hexagonal InSc<sub>3</sub> (space group P6<sub>3</sub>/mmc); r2SCAN+rVV10; a-axis lattice constant: 6.379 Å; c: 5.197 Å; vs observed: a = 6.421, c = 5.183 Å (diffraction)
B1 magnesium sulfide; PET-MAD, harmonic, on a structure that the potential relaxed and DFT didn't; ν<sub>TO</sub>(Γ): 241 cm-1; vs observed: zone-centre TO phonon = 237 cm⁻¹ (NaCl type)
hcp technetium; optB88-vdW; longitudinal sound velocity: 6.54 km s⁻¹; v<sub>T</sub>: 3.48 km s⁻¹; θ<sub>Debye</sub>: 474 K; vs observed: longitudinal speed of sound = 6220 m/s (hcp, polycrystal, 298 K), transverse speed of sound = 3270 m/s, or 3.27 km/s (hcp, polycrystal, 298 K), Debye temperature = 411 K (A3)
Cu<sub>3</sub>SbSe<sub>3</sub> (space group Pnma); r2SCAN+rVV10; cohesive energy E<sub>coh</sub>: 3.50 eV atom⁻¹